- epsilon-MoO3, +0.5% axial strain in the [010] direction: rev-vdW-DF2 longest distance from Mo to its first shell of neighbours 1.952 Å, mean transverse strain -0.253 %
- wurtzite ZnO in P63mc, +1% uniaxial strain along [11-20], other dimensions held: DFT (PBE) calculated smallest direct gap 0.714 eV [measured: unstrained ZnO (hexagonal, P63mc): band gap 3.3 eV]
- hcp Pd in No. 194, initial structure: hcp: EAM (force field) bulk modulus 192 GPa [measured: Pd (fcc, Fm-3m): bulk modulus 180.8 GPa]
- HfZrTi2S8 in No. 35, -1% equibiaxial strain in (001): DFT (PBE) volume 21.2 Å³ per atom
- trigonal Te in No. 152, +2% equibiaxial strain in (0001): DFT (PBE) (remark: without LO-TO splitting) top optical phonon 133 cm⁻¹ [measured: unstrained Te (P3221): highest zone-centre phonon 141 cm⁻¹ (Raman at room temperature)]
- FeCoNi2 in No. 47: DFT (PBEsol) (remark: not the ground state) volume 10.5 Å³ per atom
- K2Pd3CrO6 in No. 166: PBE+U largest spin moment on one atom 2.930 μB
- tetragonal MoSi2, -2.4% axial strain in the [001] direction: DFT (PBE) (remark: without LO-TO splitting) top optical phonon 458 cm⁻¹ [measured: unstrained MoSi2 (I4/mmm): highest zone-centre phonon 440 cm⁻¹ (Raman scattering)]
- spinel CuGa2O4 in No. 227: LDA+U net moment 0.14 μB per atom
- ordered AlSe0.5S0.5 in No. 187: PBE+D3(BJ) volume 22.9 Å³ per atom
- ordered SnS0.25Se1.75 in No. 5: SevenNet-l3i5 (machine-learned potential) shear modulus (Hill average) 5.44 GPa, Young's modulus (Hill average) 14.22 GPa, Poisson's ratio (Hill average) 0.307, longitudinal speed of sound in a polycrystal 2.129 km/s, transverse speed of sound in a polycrystal 1.123 km/s, elastic Debye temperature 115.3 K
- Co7PtPd6 in No. 123: DFT (r2SCAN) density of states within about 0.4 eV of the Fermi level 0.865 states/eV per atom, spin polarisation near the Fermi level -70.13 %, largest spin moment on one atom 2.094 μB